First-principles data

| Compound | Space group | System | Method | Remark | Result | experiment |
|---|---|---|---|---|---|---|
| sillimanite (Al2O5Si) | Pnma | - | DFT (r2SCAN) | - | a 7.671 Å; b-axis length 5.769 Å; c 7.498 Å | a = 7.675, b = 5.775, c = 7.486 Å (diffraction, on the paper's own axes) |
| Ca2F6Sr | Immm | (110) slab, film 13.0 angstroms in thickness | PBE+D3(BJ) | doubtful: it includes the strain energy of another functional's geometry | γ_surf 0.52 J/m^2 | - |
| CdCl8Mg2Zn | P-1 | - | DFT (LDA) | doubtful | hole eff. mass (directional harmonic avg.) 1.246 m₀ | - |
| Pd3Pt2 | Immm | - | MACE-MPA-0 (machine-learned potential) | without LO-TO splitting | highest Γ-point phonon frequency 184 1/cm | - |